Calculated properties

Within HSE, triclinic ZnN6 (space group P1, #1) is found to have a lattice constant a of 5.782 Å, a lattice constant b of 6.289 Å and a lattice constant c of 7.276 Å.
Zn substituting for Si in orthorhombic PdRuGeSi (space group Pmn2_1, #31) (substitution level 1/8) was studied in r²SCAN, where its lattice constant a equals 3.161 Å, its lattice constant b equals 5.718 Å, its lattice constant c equals 6.501 Å, its mean distance from the doped site to its 8 nearest neighbours equals 2.614 Å and its change in volume per atom equals 0.470 %.
monoclinic BiTeO3I (space group P2_1/c, #14) was studied in HSE06+D3, where its lattice constant a equals 9.258 Å, its lattice constant b equals 7.130 Å and its lattice constant c equals 8.020 Å.
Within r²SCAN, K3TiNb2O9 (space group P-3m1) is found to have a lattice constant a of 5.620 Å and a lattice constant c of 6.885 Å.
tetragonal Ir (space group I4/mmm, #139) was studied in r²SCAN, where its lattice constant a equals 2.720 Å and its lattice constant c equals 3.841 Å.
Within r²SCAN, Si substituting for P (site 4 of 6) in monoclinic ordered Ga0.625Al0.375P0.75As0.25 (space group Cm, #8) (substitution level 1/12) is found to have a lattice constant a of 12.97 Å, a lattice constant b of 3.881 Å, a lattice constant c of 13.59 Å, a mean distance from the doped site to its 4 nearest neighbours of 2.393 Å and a change in volume per atom of 0.580 %.
Nb substituting for Zr in tetragonal Al6MoZr (space group P4/mmm, #123) (substitution level 1/4) was studied in r²SCAN, where its lattice constant a equals 3.846 Å, its lattice constant c equals 8.556 Å, its mean distance from the doped site to its 12 nearest neighbours equals 2.829 Å and its change in volume per atom equals -1.229 %.
Rh substituting for Pb in rock-salt PbTe (substitution level 1/16) was studied in r²SCAN, where its lattice constant a equals 6.489 Å, its mean distance from the doped site to its 6 nearest neighbours equals 2.831 Å and its change in volume per atom equals -2.157 %.
Within HSE, orthorhombic HfO2 (space group Pmn2_1, #31) is found to have a lattice constant a of 3.404 Å, a lattice constant b of 5.124 Å, a density of 10.64 g/cm³ and a shortest distance between two atoms of 2.055 Å. Experiment gives HfO2 (phase not stated) a density of 10.108 g/cm³ (X-ray diffraction).
Within r²SCAN, Tl substituting for Hg (site 2 of 2) in tetragonal ordered HgSn0.5Si0.5As2 (space group I-4, #82) (substitution level 1/8) is found to have a lattice constant a of 6.070 Å, a lattice constant c of 11.56 Å, a mean distance from the doped site to its 4 nearest neighbours of 2.778 Å and a change in volume per atom of 1.348 %.
Within r²SCAN, Zn substituting for Al (next to 4 P) in rhombohedral ordered In0.25Al0.75P0.75Sb0.25 (space group R3m, #160) (substitution level 1/12) is found to have a lattice constant a of 4.041 Å, a lattice constant c of 40.32 Å, a mean distance from the doped site to its 4 nearest neighbours of 2.417 Å and a change in volume per atom of -0.483 %.
Within r²SCAN, Sc substituting for Al (site 2 of 5) in tetragonal Al3Ti (space group I4/mmm, #139) (with 4.17% scandium) is found to have a lattice constant a of 3.881 Å, a lattice constant c of 33.83 Å, a mean distance from the doped site to its 12 nearest neighbours of 2.867 Å and a change in volume per atom of 2.163 %.
Within r²SCAN, tetragonal Zr2O (space group P4_2/mnm, #136) is found to have a lattice constant a of 5.404 Å, a lattice constant c of 3.293 Å, a density of 6.852 g/cm³, a mean distance to the nearest neighbour of 2.210 Å and a shortest distance between two atoms of 2.210 Å.
Within r²SCAN, Ti2Si3 (space group Fmmm) is found to have a lattice constant a of 6.884 Å, a lattice constant b of 7.056 Å and a lattice constant c of 12.04 Å.
monoclinic ordered Mg0.375Cd0.625Se (space group Pm, #6) was studied in r²SCAN, where its lattice constant a equals 6.986 Å, its lattice constant b equals 8.589 Å and its lattice constant c equals 7.428 Å.
Within HSE, I substituting for Br in cubic TlScFr2Br6 (space group Fm-3m, #225) (substitution level 1/24) is found to have a lattice constant a of 11.78 Å, a mean distance from the doped site to its nearest neighbour of 2.891 Å and a change in volume per atom of 1.107 %.
Within r²SCAN, tetragonal Ga2Te5 (space group I4/m, #87) is found to have a lattice constant a of 8.143 Å and a lattice constant c of 6.917 Å. As measured, it has a = 7.913, c = 6.848 Å (tetragonal).
triclinic ordered Hf0.75Zr0.25S0.75Se1.25 (space group P1, #1) was studied in rev-vdW-DF2, where its lattice constant a equals 3.704 Å, its lattice constant b equals 6.413 Å and its lattice constant c equals 12.64 Å.
In2PbF4 (space group I4/mmm) was studied in r2SCAN+rVV10, where its lattice constant a equals 4.053 Å, its lattice constant c equals 15.69 Å, its density equals 6.607 g/cm³, its mean distance to the nearest neighbour equals 2.458 Å and its mean spacing of the layers equals 7.845 Å.
Within r²SCAN, hexagonal InYMg (space group P-62m, #189) is found to have a lattice constant a of 7.522 Å and a lattice constant c of 4.667 Å.
Within r²SCAN, Pb substituting for Al (next to 6 Al, 2 Cu and 6 Ni) in orthorhombic Al6Cu2Ni3Co (space group Amm2, #38) (substitution level 1/12) is found to have a lattice constant a of 2.901 Å, a lattice constant b of 5.960 Å, a lattice constant c of 17.33 Å, a mean distance from the doped site to its 14 nearest neighbours of 2.790 Å and a change in volume per atom of 3.986 %.
Within r2SCAN+rVV10, S substituting for Br (site 1 of 4) in orthorhombic MoBr3 (space group Pmmn, #59) (substitution level 1/24) is found to have a lattice constant a of 6.105 Å, a lattice constant b of 11.36 Å, a lattice constant c of 6.575 Å, a mean distance from the doped site to its 2 nearest neighbours of 2.310 Å and a change in volume per atom of -0.822 %.
EuCuGa3 (space group I4mm) was studied in GGA-PBEsol (remark: not the ground state), where its lattice constant a equals 4.182 Å and its lattice constant c equals 10.41 Å. In experiments on it, a = 4.259, c = 10.69 Å (293 K, diffraction).
Within r²SCAN, Ag substituting for Au (site 1 of 4) in Au4In3Sn3 (space group P3m1) (1 in 12) is found to have a lattice constant a of 4.529 Å, a lattice constant c of 13.32 Å, a mean distance from the doped site to its 8 nearest neighbours of 2.867 Å and a change in volume per atom of 0.113 %.
trigonal PdPt3LaB (space group P-31m, #162) was studied in r²SCAN, where its lattice constant a equals 5.490 Å and its lattice constant c equals 7.686 Å.
Within r²SCAN, In substituting for Zn in monoclinic Zn2Ni7Ca3 (space group C2/m, #12) (substitution level 1/6) is found to have a lattice constant a of 8.848 Å, a lattice constant b of 5.109 Å, a lattice constant c of 8.505 Å, a mean distance from the doped site to its 6 nearest neighbours of 2.549 Å and a change in volume per atom of 1.787 %.
Within r²SCAN, Sb substituting for Si in orthorhombic Cu2MgSiS2Se2 (space group Fmm2, #42) (substitution level 1/4) is found to have a lattice constant a of 7.877 Å, a lattice constant b of 7.863 Å, a lattice constant c of 10.77 Å, a mean distance from the doped site to its 4 nearest neighbours of 2.585 Å and a change in volume per atom of 3.359 %.
Within r²SCAN, Zr substituting for Y (site 1 of 2) in monoclinic InSc2Y3N6 (space group C2/m, #12) (substitution level 1/9) is found to have a lattice constant a of 10.53 Å, a lattice constant b of 4.739 Å, a lattice constant c of 6.649 Å, a mean distance from the doped site to its 6 nearest neighbours of 2.262 Å and a change in volume per atom of -1.355 %.
Within r²SCAN, orthorhombic SnZrTe4 (space group Imma, #74) is found to have a lattice constant a of 7.977 Å, a lattice constant b of 8.312 Å, a lattice constant c of 12.15 Å, a density of 5.939 g/cm³, a mean distance to the nearest neighbour of 2.926 Å and a shortest distance between two atoms of 2.903 Å.
tetragonal W8Nb (space group I4/mmm, #139) was studied in r²SCAN, where its lattice constant a equals 9.557 Å, its lattice constant c equals 3.183 Å, its density equals 17.86 g/cm³, its mean distance to the nearest neighbour equals 2.739 Å and its mean distance from W to its 8 nearest neighbours equals 2.756 Å.
Within r²SCAN, Sc5C (space group R-3m) is found to have a lattice constant a of 3.310 Å and a lattice constant c of 40.93 Å.
Within r²SCAN, Mn substituting for Al in L21 AlCo2Ta (substitution level 1/8) is found to have a lattice constant a of 5.925 Å, a mean distance from the doped site to its 8 nearest neighbours of 2.563 Å and a change in volume per atom of 0.143 %.